Calculated properties

Task: estimate the PBEsol result for Be₃MgSeTe₃ (R3m) (-2.4% [0001] uniaxial strain).
Answer: lowest optical-branch frequency at the BZ center (negative for an imaginary mode) 32.57 cm-1

Task: estimate the PET-OMAD-S (machine-learned potential) result for Ba3SrIn4N4 (I4mm).
Answer: vt (polycrystal) 1.464 km/s and θD from elastic constants 174.1 K

Q: What does LDA give for Al₃Au₂ (P-3m1)?
A: The N(E) within ~0.2 eV of EF is 0.279 states/eV per atom, the C11 is 175.6 GPa, the C12 is 127.5 GPa, the C13 is 80.79 GPa, the C33 is 149.9 GPa and the C44 is 21.26 GPa.

Task: estimate the r2SCAN result for Cu₂LiNi (P4/mmm).
Answer: N(E) within ~0.4 eV of EF 0.506 states/eV per atom, maximum zone-centre vibrational frequency of the computational cell 456.1 cm-1 and mixing energy relative to LiCu₃ and LiNi₃ in the Pm-3m structure 10.46 meV atom⁻¹

Task: estimate the PET-OMAD-S (machine-learned potential) result for CILaN₂ (P2₁/m) (remark: without LO-TO splitting).
Answer: ω_max(Γ) 1972 cm-1

Q: What does PBEsol give for BiI₆InRb₂ (R-3)?
A: The C33 is 13.35 GPa, the C44 is 6.81 GPa, the VRH Poisson's ratio is 0.357, the polycrystalline longitudinal sound velocity is 2.017 km/s, the vt (polycrystal) is 0.951 km/s and the θD from elastic constants is 88.65 K.

Task: estimate the AM05 result for CsRbNaAlH6 (F-43m).
Answer: theoretical min. direct gap 2.488 eV

Task: estimate the HSE06 result for CGeV₂ (R3m) (remark: doubtful: it includes the strain energy of another functional's geometry).
Answer: formation energy -0.6 eV atom⁻¹

Q: What does r2SCAN give for IMgSbSe₂ (C2/m)?
A: The mean high-frequency relative permittivity is 7.747 and the mean long-wavelength refractive index is 2.783.

Q: What does r²SCAN+D3(BJ)-ATM give for Ca₄Cd₄GeSi₃ (I4mm) (remark: doubtful)?
A: The N(E) within ~0.4 eV of EF is 0.185 states/eV per atom.

Task: estimate the HSE06 result for LaYNi2 (Pm).
Answer: N(E) within ~0.4 eV of EF 0.549 states/eV per atom, maximum zone-centre vibrational frequency of the computational cell 156.8 cm-1 and mixing energy relative to LaNi and YNi in the Cmcm structure 6.221 meV atom⁻¹

Task: estimate the r2SCAN result for Ni₂PSiY (Fmm2).
Answer: average volume per atom 14 Å3/atom

Q: What does r2SCAN give for Cd₃LiO₄Rb (Cm)?
A: The harmonic mean of the directional hole effective masses is 0.940 mₑ.

Q: What does PBEsol give for HfAg5 (P-62m)?
A: The theoretical energy gap is 0.0 eV.

Q: What does TPSS give for Al₂O₆SrTi (R-3) (lattice parameters set to BaAl₂TiO₆ values)?
A: The theoretical energy gap is 3.4 eV.

Q: What does PBEsol give for MoV₂Zn (Immm)?
A: The average volume per atom is 14 Å3/atom.

Task: estimate the HSE06 result for Cd₂RhScZn₂ (Imm2) (remark: doubtful: the cell and its end members may not have kept one structure).
Answer: mixing energy relative to ScRhZn₄ and ScRhCd₄ in the F-43m structure 43.83 meV atom⁻¹

Q: What does PBEsol give for AsCsK₂O₄ (I-42m) (remark: doubtful)?
A: The harmonic mean of the directional hole effective masses is 3.326 mₑ.

Q: What does PBEsol give for As₆In₇P (R3m) (-2% [11-20] uniaxial strain) (remark: without LO-TO splitting)?
A: The ω_max(Γ) is 311 cm-1.

Q: What does r2SCAN give for Be₃Cd₃Se₅Te (P3m1)?
A: The crystal density is 5.174 g cm⁻³, the mean NN distance is 2.379 Å, the unit cell dimension a is 4.019 Å, the lattice parameter c is 20.34 Å and the mean distance between the beryllium site and the 4 closest atoms is 2.377 Å.

Q: What does RPA@r²SCAN give for BiF₆HgLi (P3)?
A: The formation energy is -2.3 eV atom⁻¹.

Task: estimate the HISS+SOC result for AcAs₄K₂LaLi₄ (C2/m) (+0.5% (001) biaxial strain).
Answer: theoretical energy gap 1.6 eV

Q: What does PET-MAD-S 1.6 (machine-learned potential) give for Hg3SSe2 (P31m)?
A: The lowest optical-branch frequency at the BZ center (negative for an imaginary mode) is 21.81 cm-1.

Q: What does r2SCAN give for Be₂N₂Sr (I4/mcm)?
A: The average volume per atom is 12 Å3/atom.
Experiment gives it a volume of 11.93 Å³/atom (diffraction).